First-principles data

Formula	Symmetry	System	Theory	Remark	Result	measured
CuMn(11$\bar{2}$0)	R$\bar{3}$m	7.7-Å-thick slab	GGA-PBE	not the ground state	net magnetic moment μ 1.74 μB per atom	-
Bi$_3$SbTe$_6$	Pm	-	PET-OMat-S+D3(BJ) (machine-learned potential)	doubtful	formation energy referenced to the R$\bar{3}$m phases of Bi$_2$Te$_3$ and Sb$_2$Te$_3$ 0.605 meV atom⁻¹	-
vacancy-ordered double perovskite Cs2SnCl6	Fm-3m	Cr substituting for Sn, 1 in 4	GGA-PBE	-	theoretical maximum gap around the Fermi energy 1.956 eV; theoretical ε(lowest unoccupied) − ε(highest occupied) 0.000 eV	undoped Cs2SnCl6 (Fm-3m): optical gap = 4.53 eV (powder, diffuse reflectance)
AlIn$_2$AsSb$_2$(11$\bar{2}$0)	P3m1	4.5-Å-thick slab	GGA-PBE	-	theoretical energy gap 1.34 eV	-
Ni$_2$Co$_3$Si$_{10}$	C2/m	-	GGA-PBEsol	-	volume per atom 12.6 A^3/atom	-
SnC7	P-43m	Sb substituting for Sn, 1 in 4	r²SCAN	-	cell length a 4.021 angstrom; average distance from the impurity site to the 4 nearest atoms 1.941 angstrom; volume change per atom 0.419 %	-
ZrHf$_2$Se$_5$Te	Cm	sheet, 1 layer thick	PET-OMat-S (machine-learned potential)	doubtful: it includes the strain energy of another functional's geometry	enthalpy of formation -1.26 eV/atom	-
MgIn2Sb	Cm	-	SevenNet-0 (machine-learned potential)	-	frequency of the lowest Γ-point optical mode (negative values denote imaginary frequencies) 42.63 cm⁻¹	-
zinc-blende SnC	F-43m	(110) surface, 9.0 Å film, hydrogen-capped	HSE06@PBE	-	EA 2.42 eV	-
B2 nickel monoaluminide	-	-	PET-MAD-S 1.6 (machine-learned potential)	-	volume per atom 11.7 A^3/atom	volume = 11.96 Å³/atom (diffraction)
FeB (iron monoboride)	Pnma	(001) slab, 5.9-Å-thick slab	GGA-PBEsol	-	⟨d$_{NN}$⟩ 1.888 angstrom; slab thickness between the outermost nuclei 4.888 angstrom; minimum interatomic distance 1.676 angstrom	-
GaSb (gallium(III) antimonide)	I$\bar{4}$m2	(100) slab, 16.6-Å-thick slab	r²SCAN	doubtful: it includes the strain energy of another functional's geometry	surface energy per unit area 0.41 J m⁻²	-
NbTaLi$_2$O$_6$	R3	-	GGA-PBE	doubtful: it includes the strain energy of another functional's geometry	formation energy referenced to the R3c phases of LiTaO$_3$ and LiNbO$_3$ 2.845 meV atom⁻¹	-
SrBaF$_2$I$_2$	Imma	-	PET-MAD-S 1.6 (machine-learned potential)	doubtful: it relaxed to a cell whose proportions differ from the given one's by over 8%	shear modulus (VRH average) 15.87 GPa; aggregate Young's modulus Y (VRH) 39.79 GPa; highest zone-center phonon frequency of the computed cell 287.5 cm⁻¹; formation energy referenced to the P4/nmm phases of BaFI and SrFI 11.80 meV atom⁻¹; Voigt-Reuss-Hill Poisson ratio ν$_{VRH}$ 0.254; longitudinal sound velocity v$_l$ (polycrystalline) 3.081 km s⁻¹	-
Li3AuH4O4	Cm	-	MACE-MPA-0+D3(BJ) (machine-learned potential)	-	volume per atom 9.0 A^3/atom	-
AlNiY	P$\bar{6}$2m	neutral Al antisite on the Ni site (9-fold site), 27-atom simulation cell, with respect to the elemental phases	MACE-MPA-0 (machine-learned potential)	-	ΔE$_f$ 0.50 eV	-